Computed values

## Cu2BiS3 [P2_1/c], +0.75% [100] uniaxial strain
DFT-PBEsol results
mean atomic volume: 21.0 Å³ per atom

## ordered In0.125Ga0.875S [P3m1]
SevenNet-0+D3(BJ) (machine-learned potential) results
polycrystalline shear modulus in the Voigt-Reuss-Hill approximation: 15.83 GPa
VRH Young's modulus: 40.91 GPa
c11: 82.99 GPa
c12: 37.51 GPa
c13: 8.81 GPa
c33: 44.62 GPa

## MoZrSe4 [P-6m2]
rev-vdW-DF2 results
softest optical mode frequency at q = 0 (negative if unstable): 20.21 cm^-1

## ordered Ge0.75Si0.25O2 [C2/m]
DFT-PBE results
density: 5.565 g cm⁻³
average nearest-neighbor distance ⟨d_NN⟩: 1.842 Å
lattice parameter a: 8.824 Å
lattice parameter b: 5.712 Å
c-axis length: 4.428 Å
conventional-cell β: 90.22 deg

## Ga3Al3N4As2 [Pmm2], +2% strain along [010], no Poisson relaxation
MS2 results
calculated E_g: 0.00 eV

## Ir2Si [P6_3/mmc]
DFT (r2SCAN) results
remark: doubtful: it includes the strain energy of another functional's geometry
ΔH_f: -0.31 eV atom⁻¹

## HfFe2 [Fd-3m]
DFT-PBE results
magnetic moment per atom: 1.02 μ_B/atom
measured: saturation moment per atom = 0.973 μB (MgCu2 type)

## PdAl2 [Fm-3m]
DFT-PBE results
density: 5.062 g cm⁻³
average nearest-neighbor distance ⟨d_NN⟩: 2.576 Å
lattice parameter a: 5.948 Å
average nearest-neighbor distance at the 8-coordinate Pd site: 2.576 Å

## Ca2PI [R-3m], -1.2% [11-20] uniaxial strain
PBE+D3(BJ) results
reciprocal of the direction-averaged inverse hole effective mass: 0.661 mₑ
strain energy E_s: 0.859 meV per atom
uniaxial stress (tension positive): -0.819 GPa

## CaPbHfTiO6 [I-4]
PET-MAD-S 1.6+D3(BJ) (machine-learned potential) results
mean atomic volume: 12.4 Å³ per atom

## Ge5Si [I-4m2]
DFT (LDA) results
calculated minimum direct band gap: 0.444 eV

## Ga2AlP2Sb [P3m1], at the lattice parameters of Ga2AlAs2Sb
PET-OMat-S (machine-learned potential) results
compression modulus: 42 GPa

## WMoSi2C4 [P3m1], P3m1 ordering, 40% unlike pairs
DFT-PBEsol results
lattice parameter a: 3.090 Å
c-axis length: 11.15 Å
density: 6.917 g cm⁻³
average nearest-neighbor distance ⟨d_NN⟩: 1.927 Å

## WSeTe [P-3m1]
GLLB-SC results
calculated E_g: 1.06 eV

## Ti2Co2GeSi [P-6]
DFT (r2SCAN) results
mean atomic volume: 13.1 Å³ per atom

## ordered Mg0.25Cd0.75O [Pm-3m]
DFT (LDA) results
remark: doubtful: it includes the strain energy of another functional's geometry
ΔH_f: -1.57 eV atom⁻¹

## As [Cmce]
PBE+D3(BJ) results
mean atomic volume: 21.7 Å³ per atom
measured: volume = 22.13 Å³/atom (diffraction)

## rock-salt TiN [Fm-3m]
DFT-PBE results
mean atomic volume: 9.6 Å³ per atom
measured: volume = 9.49 Å³/atom (diffraction)

## MgCrO4 (magnesium chromate(VI)) [Cmcm]
DFT-PBEsol results
calculated E_g: 2.31 eV

## TiCoSi [Pnma], +1.5% [010] uniaxial strain
DFT-PBE results
near-Fermi-level density of states (DOS, window half-width ≈ 0.4 eV): 0.802 states/eV per atom
strain energy E_s: 1.695 meV per atom
uniaxial stress (tension positive): 3.017 GPa

## alpha-SnSe [Pnma]
rev-vdW-DF2 results
d_max from Sn to its first coordination shell: 2.826 Å

## ordered MgCl1.5Br0.5 [P3m1]
PBE+D3(BJ) results
reciprocal of the direction-averaged inverse hole effective mass: 0.863 mₑ
polycrystalline shear modulus in the Voigt-Reuss-Hill approximation: 12.64 GPa
VRH Young's modulus: 31.82 GPa
c11: 70.55 GPa
c12: 18.67 GPa

## Y3BiO4Se2 [Amm2]
DFT (r2SCAN) results
average electron effective mass: 0.93 mₑ

## Sb2Te3, sheet
DFT (LDA) results
softest optical mode frequency at q = 0 (negative if unstable): 49.98 cm^-1